PET-OMAD-S (machine-learned potential) gives MgLaScIn in F-43m a formation energy of -0.3 eV per atom.

DSH predicts that LuLiS2 in R-3m has a calculated band gap of 3.6 eV.

WC gives GaAuHf in F-43m a volume of 20 Å³ per atom.

HISS+SOC gives LiAgRh4 in Pmmm (shear strain of +2.4% between the [010] and [001] directions) a density of states within about 0.2 eV of the Fermi level of 0.532 states/eV per atom, an energy relative to the unstrained cell of 2.401 meV/atom and a shear stress of 2.293 GPa.

HSE06 predicts that Ni3Sr2 in Immm has a formation energy of 0.1 eV per atom.

v2-sregTM gives Al2CS in P-4m2 (shear strain of +2.25% between the [001] and [110] directions) a calculated smallest direct gap of 1.477 eV.

DD-PBE0 gives Ga2CaSe4 in Cccm a calculated band gap of 2.8 eV.

HSE06 gives ZnMgO2 in P4/nmm (superlattice with a 2 + 2 repeat) a calculated band gap of 3.8 eV. When Mg0.5Zn0.5O (alloy) is measured, the band gap is 4.5 eV (film).

HISS gives CoCa4 in Pm-3m a Poisson's ratio (Hill average) of 0.251, a longitudinal speed of sound in a polycrystal of 4.734 km/s, a transverse speed of sound in a polycrystal of 2.729 km/s and an elastic Debye temperature of 277.9 K.

r2SCAN gives Rh2TaB4 in Immm (+1.5% uniaxial strain parallel to [001]) a calculated band gap of 0.0 eV.

optB88-vdW predicts that GaHf2C in P6_3/mmc has a volume of 16 Å³ per atom.

r2SCAN predicts that CdSr2H6 in Fm-3m has a lowest optical phonon at the zone centre (negative if imaginary) of -309.6 cm⁻¹, a mean electronic relative permittivity of 5.031, a long-wavelength refractive index (mean over directions) of 2.243 and a birefringence (extraordinary less ordinary index) of 0.000.

PET-OMat-S (machine-learned potential) predicts that LT-PtTiGe has a lowest optical phonon at the zone centre (negative if imaginary) of 189.6 cm⁻¹.

HSE06 predicts that AlB2-type YSi2 (+1.6% uniaxial strain parallel to [0001]) has a volume of 19 Å³ per atom. In the lab, unstrained YSi2 (P6/mmm) shows a volume of 17.53 Å³/atom (diffraction).

HSE03 predicts that PdY in Cmcm has a density of states within about 0.2 eV of the Fermi level of 0.585 states/eV per atom and a mean Fermi velocity of 5.222 10⁵ m/s.

SevenNet-0 (machine-learned potential) predicts that SnAuNi in I4/mmm (-1.5% uniaxial strain parallel to [100]) (remark: without LO-TO splitting) has a highest zone-center phonon frequency of 184 cm⁻¹.

WC predicts that PdK2Se2 in Immm has a calculated band gap of 0.7 eV.

HSE06 gives Al3GaSc2P6 in P31m a bulk modulus of 80 GPa.

r2SCAN gives Mg3Hg2S4Se in R3m a density of 4.583 g/cm³, a mean distance to the nearest neighbour of 2.501 Å, a lattice constant a of 4.123 Å, a lattice constant c of 50.31 Å and a mean distance from the Mg site to its 4 nearest neighbours of 2.488 Å.

r2SCAN predicts that BiAu3Na2KSb in R3m has a lowest optical phonon at the zone centre (negative if imaginary) of 33.09 cm⁻¹.

rSCAN gives PbGe2S2Se in Cmc2_1 a calculated band gap of 1.4 eV.

LDA gives CdHf5 in P4/mmm (-1% uniaxial strain parallel to [100]) a density of states within about 0.2 eV of the Fermi level of 1.173 states/eV per atom.

PET-OMat-S (machine-learned potential) gives CuCo2Nb3 in P-3m1 a formation energy of 0.0 eV per atom.

mBEEF gives Mo3S5Te in Cm a hole mass (harmonic mean over directions) of 0.892 m_e.